{"compound": "Li3NbS3Se", "space_group": "R3m", "method": "PET-OMat-S (machine-learned potential)", "elastic stiffness coefficient c44 [GPa]": 10.67, "isotropic Poisson ratio (VRH)": 0.253, "polycrystalline longitudinal sound velocity [km/s]": 3.054, "polycrystalline transverse sound velocity [km/s]": 1.757, "Debye characteristic temperature from elastic data [K]": 189.0}
{"compound": "MgMn4Se2Te3", "space_group": "I-4m2", "system": "spins alternating (100) planes", "method": "HSE", "computed VBM–CBM gap [eV]": 2.6}
{"compound": "TaNi7", "space_group": "P-6m2", "method": "SCAN+rVV10", "remark": "doubtful: the average over energy may be far from the value at the Fermi level itself, and can even change the other way", "D(E) averaged from about 0.2 eV below to about 0.2 eV above EF [states/eV per atom]": 1.403}
{"compound": "Al3In4As4Sb3", "space_group": "R3m, rhombohedral", "method": "GGA-PBEsol", "V/N [Å³/atom]": 29}
{"compound": "Zr2Si", "space_group": "P4/nmm, tetragonal", "method": "r²SCAN", "formation energy per atom [eV per atom]": -0.7, "experimental value": "Zr2Si (I4/mcm): formation enthalpy = -210 kJ/mol (298 K)"}
{"compound": "SbIn3Se6", "space_group": "P2_1/m, monoclinic", "method": "GGA-PBEsol", "computed smallest direct gap [eV]": 0.941}
{"compound": "SnCr", "space_group": "P2_13, cubic", "system": "with the lattice vectors of CrGe", "method": "PBEsol+DMFT", "computed VBM–CBM gap [eV]": 0.0}
{"compound": "Sc2TaNbO8", "space_group": "P2", "method": "r²SCAN", "crystal density [g cm⁻³]": 5.812, "mean nearest-neighbour distance [angstrom]": 1.951, "a-axis length [angstrom]": 4.822, "b [angstrom]": 5.699, "c [angstrom]": 5.114, "β angle of the conventional unit cell [°]": 91.29}
{"compound": "Ni3GeS4", "space_group": "Pc, monoclinic", "method": "GGA-PBEsol", "D(E) averaged from about 0.4 eV below to about 0.4 eV above EF [states/eV per atom]": 0.618, "configurational energy (I-42m ordering taken as zero) [meV per atom]": 20.43}
{"compound": "ordered HgGeAs1.5P0.5", "space_group": "C2, monoclinic", "method": "MACE-MPA-0 (machine-learned potential)", "V/N [Å³/atom]": 25}
{"compound": "Ni2PdCo5", "space_group": "R3m, rhombohedral", "system": "pressurized to 10 GPa", "method": "GGA-PBEsol", "total magnetic moment per atom [μB per atom]": 1.2}
{"compound": "Mn6O", "space_group": "P-31m, trigonal", "method": "r²SCAN+SOC", "computed VBM–CBM gap [eV]": 0.0}
{"compound": "NiPd5Mn6", "space_group": "Immm, orthorhombic", "method": "r²SCAN", "remark": "not the ground state", "V/N [Å³/atom]": 15}
{"compound": "NiPtZr2Si4", "space_group": "Pm, monoclinic", "system": "ε_biax = +1.5% in the (100) plane", "method": "r²SCAN", "a-axis length [angstrom]": 5.957, "b [angstrom]": 3.101, "c [angstrom]": 6.985, "crystal density [g cm⁻³]": 7.059, "mean nearest-neighbour distance [angstrom]": 2.504, "minimum first-shell distance around Ni [angstrom]": 2.377}
{"compound": "MnMo2S2Se4", "space_group": "P3m1, trigonal", "method": "MN15-L", "remark": "not the ground state", "D(E) averaged from about 0.2 eV below to about 0.2 eV above EF [states/eV per atom]": 0.158, "DOS spin polarization near EF [%]": 91.19, "maximum local spin moment [μ_B]": 3.952}
{"compound": "Al2CaAs2", "space_group": "P6_3/mmc, hexagonal", "method": "PET-OMat-S (machine-learned potential)", "G_Hill [GPa]": 41.39, "Young's modulus (Voigt–Reuss–Hill average) [GPa]": 100.1, "elastic stiffness coefficient c11 [GPa]": 117.4, "elastic stiffness coefficient c12 [GPa]": 29.98, "elastic stiffness coefficient c13 [GPa]": 28.30, "elastic stiffness coefficient c33 [GPa]": 109.3}
{"compound": "SbIr7", "space_group": "Fm-3m", "method": "SevenNet-0 (machine-learned potential)", "formation energy per atom [eV per atom]": 0.1}
{"compound": "bcc Sn", "system": "pressurized to 4.5 GPa", "method": "HSE", "computed VBM–CBM gap [eV]": 0.0, "experimental value": "Sn (α, Fd-3m) at ambient pressure: band gap = 0.0 eV (300 K)"}
{"compound": "Nb3BaO8", "space_group": "C2/m, monoclinic", "method": "BEEF-vdW", "D(E) averaged from about 0.4 eV below to about 0.4 eV above EF [states/eV per atom]": 0.457}
{"compound": "ZnMgRu2Cr", "space_group": "Pmmn, orthorhombic", "system": "ε_biax = +2.25% in the (100) plane, all other strains zero", "method": "HSE", "computed VBM–CBM gap [eV]": 0.0}
{"compound": "ordered CaCd0.5Zn0.5OS", "space_group": "P3m1, trigonal", "method": "LDA+U", "me* [mₑ]": 0.32}
{"compound": "PtZrSi", "space_group": "Pnma, orthorhombic", "system": "uniaxially strained by +3.6% along [100], zero transverse strain", "method": "r²SCAN", "mean nearest-neighbour distance [angstrom]": 2.590, "minimum first-shell distance around Pt [angstrom]": 2.483, "maximum first-shell Pt–neighbour separation r_max [angstrom]": 2.666}
{"compound": "AlFe3Ti2", "space_group": "P4/mmm, tetragonal", "system": "uniaxial strain ε = +1% along [001]", "method": "WC", "D(E) averaged from about 0.2 eV below to about 0.2 eV above EF [states/eV per atom]": 0.963, "strain energy [meV per atom]": 0.948, "uniaxial tensile stress (negative in compression) [GPa]": 2.377}
{"compound": "FeB", "space_group": "P-6m2, hexagonal", "system": "uniaxial strain ε = +0.75% along [1-100]", "method": "MACE-MPA-0 (machine-learned potential)", "V/N [Å³/atom]": 8, "experimental value": "unstrained FeB (Pnma): volume = 8.23 Å³/atom (300 K, diffraction)"}
{"compound": "Sr5PbTe6", "space_group": "P-31m", "method": "GAM", "V/N [Å³/atom]": 40}
{"compound": "Ru2BC3", "space_group": "Fmm2, orthorhombic", "method": "LDA", "remark": "doubtful: it includes the strain energy of another functional's geometry", "formation energy per atom [eV per atom]": 0.4}
{"compound": "Bi2O2ClBr", "system": "sheet", "method": "r²SCAN", "a-axis length [angstrom]": 3.892, "mean nearest-neighbour distance [angstrom]": 2.591, "out-of-plane distance between the outermost atoms [angstrom]": 5.518, "minimum first-shell distance around Bi [angstrom]": 2.320, "maximum first-shell Bi–neighbour separation r_max [angstrom]": 2.320}
{"compound": "C4H9NS3", "space_group": "P212121", "method": "r²SCAN+D3(BJ)", "direction-averaged hole mass mh (harmonic mean) [mₑ]": 1.688}
{"compound": "TiPt2SSe5", "space_group": "Cm", "method": "rev-vdW-DF2", "V/N [Å³/atom]": 21}
{"compound": "kyanite (Al2SiO5)", "system": "ε_biax = +2% in the (001) plane, all other strains zero", "method": "PET-MAD-S 1.6 (machine-learned potential)", "remark": "doubtful: a label or description may not fit the structure that was computed", "strain energy [meV per atom]": 9.442, "⟨σ∥⟩ (tension positive) [GPa]": 7.835}
{"compound": "Rb3Cl2Br", "space_group": "P-3m1, trigonal", "system": "with the lattice vectors of K3Cl2Br", "method": "GGA-PBEsol", "remark": "doubtful", "direction-averaged hole mass mh (harmonic mean) [mₑ]": 1.896}
{"compound": "Ba2C2Br", "space_group": "C2/c, monoclinic", "system": "with the lattice vectors of Ba2C2I", "method": "r²SCAN", "D(E) averaged from about 0.2 eV below to about 0.2 eV above EF [states/eV per atom]": 0.461}